{"compound": "BaPbSn2O6", "space_group": "Amm2", "system": "(001) biaxial strain, ε = -1%", "method": "PET-OMat-S (machine-learned potential)", "V/N [Å3/atom]": 14.4}
{"compound": "Y3Lu3Ta2O14", "space_group": "C2", "method": "r2SCAN meta-GGA", "V/N [Å3/atom]": 13.1}
{"compound": "Sr2Lu2O5", "space_group": "P4/mmm", "method": "DFT (PBEsol)", "V/N [Å3/atom]": 15.7}
{"compound": "Hf4ZrSnN8", "space_group": "Amm2", "system": "+2.4% uniaxial strain along [010]", "method": "r2SCAN meta-GGA", "V/N [Å3/atom]": 12.2}
{"compound": "Fr8ZrSnTe8", "space_group": "Amm2", "method": "DFT (PBEsol)", "V/N [Å3/atom]": 51.2}
{"compound": "Y2HfO5", "space_group": "Cmcm", "method": "DFT (PBEsol)", "V/N [Å3/atom]": 15.2}
{"compound": "FeRhPtNi", "space_group": "Pmmm", "method": "r2SCAN meta-GGA", "V/N [Å3/atom]": 13.2}
{"compound": "Ce2O2Cl5", "space_group": "Cmmm", "method": "LDA+U", "V/N [Å3/atom]": 25.1}
{"compound": "InSc3N4", "space_group": "R3m", "method": "DFT (PBEsol)", "V/N [Å3/atom]": 14.5}
{"compound": "pyrochlore Bi2Sn2O7", "space_group": "Fd-3m", "system": "+2% biaxial strain in the (110) plane", "method": "r2SCAN meta-GGA", "V/N [Å3/atom]": 14.0}
{"compound": "Zr3TaC2", "space_group": "C2/m", "method": "MACE-MPA-0 (machine-learned potential)", "V/N [Å3/atom]": 16.2}
{"compound": "Ti4Ru2NiAl9", "space_group": "P4mm", "system": "uniaxial strain ∥ [001]: +3%", "method": "PET-OMat-S (machine-learned potential)", "V/N [Å3/atom]": 15.1}
{"compound": "Ti4SnSb", "space_group": "P-6m2", "method": "r2SCAN meta-GGA", "V/N [Å3/atom]": 18.2}
{"compound": "GaAlBi2", "space_group": "Pmm2", "method": "r2SCAN meta-GGA", "V/N [Å3/atom]": 32.1}
{"compound": "ZrNi2Si2", "space_group": "I4/mmm", "system": "+1% biaxial strain in the (001) plane", "method": "CHGNet 0.3.0 (machine-learned potential)", "V/N [Å3/atom]": 13.9, "experiment": "unstrained ZrNi2Si2 (I4/mmm): volume 13.61 Å³/atom (diffraction)"}
{"compound": "Ti3TaMn4", "space_group": "Fmmm", "method": "DFT (PBEsol)", "V/N [Å3/atom]": 13.0}
{"compound": "LuPd3Au", "space_group": "P1", "system": "P1 site ordering, fraction of unlike pairs = 44%", "method": "PET-OMAD-S (machine-learned potential)", "V/N [Å3/atom]": 16.6}
{"compound": "Ba2CaMoO6", "space_group": "I4/m", "method": "r2SCAN meta-GGA", "V/N [Å3/atom]": 14.8, "experiment": "Ba2CaMoO6 (Fm-3m): volume 14.71 Å³/atom (diffraction)"}
{"compound": "VS", "space_group": "P63mc", "system": "spins parallel", "method": "DFT (PBEsol)", "V/N [Å3/atom]": 18.7, "experiment": "VS (P63/mmc): volume 14.21 Å³/atom (diffraction)"}
{"compound": "NbCu7", "space_group": "Fm-3m", "method": "HISS", "remark": "doubtful", "V/N [Å3/atom]": 13.2}
{"compound": "La5As4Bi", "space_group": "I4/mmm", "system": "uniaxial strain ∥ [110]: -2%", "method": "SevenNet-0 (machine-learned potential)", "V/N [Å3/atom]": 30.7}
{"compound": "Mg2ZnAl", "space_group": "Amm2", "method": "SOGGA", "V/N [Å3/atom]": 18.4}
{"compound": "Y3RuTl3Ge2", "space_group": "P-62m", "method": "r2SCAN meta-GGA", "V/N [Å3/atom]": 22.8}
{"compound": "TaCoNiGa", "space_group": "P-42m", "method": "DFT (PBEsol)", "V/N [Å3/atom]": 12.8}
{"compound": "Co2Ni3Si10", "space_group": "Immm", "system": "+1.2% biaxial strain in the (001) plane", "method": "DFT (PBEsol)", "V/N [Å3/atom]": 12.9}
{"compound": "Ta2Pt2GeSi", "space_group": "Pmc21", "method": "MACE-MPA-0 (machine-learned potential)", "V/N [Å3/atom]": 15.5}
{"compound": "NiAs-type scandium monotelluride", "space_group": "P63/mmc", "system": "uniaxial strain ∥ [11-20]: -1.6%", "method": "MS2", "V/N [Å3/atom]": 25.0}
{"compound": "Ti6IrBi", "space_group": "Pm-3", "system": "P = 3 GPa", "method": "PET-OMat-S (machine-learned potential)", "V/N [Å3/atom]": 16.7}
{"compound": "Hf4InC2Bi", "space_group": "P-6m2", "method": "MACE-MPA-0 (machine-learned potential)", "V/N [Å3/atom]": 18.1}
{"compound": "UNi2P2O10", "space_group": "P-1", "method": "HSE06 hybrid DFT", "V/N [Å3/atom]": 12.5}
{"compound": "C7H5IO2", "space_group": "P21", "method": "PET-OMat-S+D3(BJ) (machine-learned potential)", "V/N [Å3/atom]": 11.5, "experiment": "volume 11.98 Å³/atom (153 K, diffraction)"}
{"compound": "Y3Ta2N5O2", "space_group": "I4/mmm", "system": "P = 10 GPa", "method": "r2SCAN meta-GGA", "V/N [Å3/atom]": 12.7}